DFT results

formula  space group  system  functional  result  observed
Na6Se4Zn  P6_3mc  -  r2SCAN+rVV10  average volume per atom 23.9 Å^3/atom  -
F6KRb2Sc  P2_1/c  -  HSE06 hybrid DFT  magnetization M 0.00 μB per atom  -
O4RhTa  I4_1md  -  an optimally tuned hybrid (PBE-based, with a spin-orbit correction)  theoretical band gap indirectness (E_dir − Eg) from the optimally tuned hybrid 0.03 eV  -
Li3Mn2NiP3  P4/nmm  -  r2SCAN meta-GGA  energy relative to competing phases 58 meV atom⁻¹; DOS at EF 0.16 per eV per atom  -
HoIO  P4/nmm  -  r2SCAN+rVV10  crystallographic density Dx 7.38 g/cm^3; energy relative to competing phases -149 meV atom⁻¹  -
NaLaFeO4  P4/nmm  -  r2SCAN+U+rVV10  formation energy from the elements -2.33 eV per atom  -
BaNb6S8  R-3  -  DFT (PBE)  formation energy from the elements -1.13 eV per atom  -
Fe5Li9O14  C2  -  r2SCAN+U  magnetization M 0.00 μB per atom  -
F4Te4Zr3  P3m1  -  r2SCAN+D4  theoretical difference between the minimum direct gap and the fundamental band gap of the freestanding monolayer 0.00 eV; monolayer ionization potential 4.55 eV; work function difference ΔΦ between the two faces of a free-standing layer 1.46 eV; theoretical band gap shift of the free-standing single layer relative to the bulk 0.21 eV; areal magnetization of an isolated monolayer 0 μB per nm²  -
CoCs2O3  C2/m  -  r2SCAN+U  crystallographic density Dx 4.65 g/cm^3; energy relative to competing phases 21 meV atom⁻¹  -
FeGe3O8  Cmmm  -  r2SCAN+U  average volume per atom 9.5 Å^3/atom  -
Na4O5Te  I4  -  DD-RSH-CAM with spin-orbit coupling  theoretical difference between the lowest direct and fundamental band gaps (E_dir − Eg) in DD-RSH-CAM 0.29 eV  -
AlTiTaO6  P2  -  r2SCAN meta-GGA  formation energy from the elements -3.20 eV per atom  -
KPt2S3  R-3m  -  r2SCAN meta-GGA  magnetization M 0.00 μB per atom  -
MoPt2Zn  P4/mmm  -  r2SCAN meta-GGA  G-modulus 107.7 GPa; modulus of elasticity 280 GPa  -
Al3C3Ce2Cr4  C2/m  -  r2SCAN meta-GGA  G-modulus 96.6 GPa; modulus of elasticity 228 GPa  -
Cs6Mo2O9  Fm-3m  no spin  DFT (PBE)  crystallographic density Dx 3.57 g/cm^3; E_coh 4.58 eV per atom  -
Cd2Cs5Tl10  C2/m  -  DFT (PBEsol)  average volume per atom 38.1 Å^3/atom  -
Y6Pt7As5  P-62m  -  r2SCAN meta-GGA  average volume per atom 20.3 Å^3/atom  -
CLiNO  Cm  -  r2SCAN+rVV10  formation energy from the elements -1.10 eV per atom  -
AcLuS3  Pnma  -  r2SCAN meta-GGA  crystallographic density Dx 6.90 g/cm^3; energy relative to competing phases 32 meV atom⁻¹; E_coh 5.79 eV per atom  -
B2CaIr3  P6/mmm  -  r2SCAN meta-GGA  magnetization M 0.00 μB per atom  -
Ca3MoAs3  R-3  -  r2SCAN meta-GGA  crystallographic density Dx 3.81 g/cm^3; energy relative to competing phases 81 meV atom⁻¹; E_coh 3.96 eV per atom  -
BiK2Sn  Pbcm  -  r2SCAN meta-GGA  crystallographic density Dx 4.51 g/cm^3; energy relative to competing phases -15 meV atom⁻¹; E_coh 2.26 eV per atom; DOS at EF 0.18 per eV per atom  -
FrFeF3  C2/m  -  r2SCAN+U  magnetization M 0.00 μB per atom  -
HORb  Cmcm  -  r2SCAN meta-GGA  crystallographic density Dx 3.41 g/cm^3; energy relative to competing phases 21 meV atom⁻¹; E_coh 3.36 eV per atom  density 3.203 g/cm³ (B33)
MoRuP  Pnma  no spin  r2SCAN meta-GGA  crystallographic density Dx 9.39 g/cm^3; E_coh 5.66 eV per atom; DOS at EF 0.788 per eV per atom  -
FeO8S2Tl  R-3  -  r2SCAN meta-GGA  average volume per atom 14.0 Å^3/atom  -
antiperovskite Ca3OPb  -  -  r2SCAN meta-GGA  G-modulus 50 GPa; modulus of elasticity 117 GPa  -
BaGa2Sb2O7  R32  -  r2SCAN meta-GGA  magnetization M 0.00 μB per atom  -
BaSb2O6  P-31m  -  DFT (PBE)  average volume per atom 16.3 Å^3/atom  volume 15.59 Å³/atom (294 K, diffraction)
Mn3Rh4Ge  I4/mmm  -  r2SCAN meta-GGA  largest local moment 3.89 μ_B; μ_0M_s 1.42 T; magnitude of the spin polarisation of the Fermi-level density of states 57 %; energy change from FM to the most stable non-FM ordering 39 meV per magnetic atom  -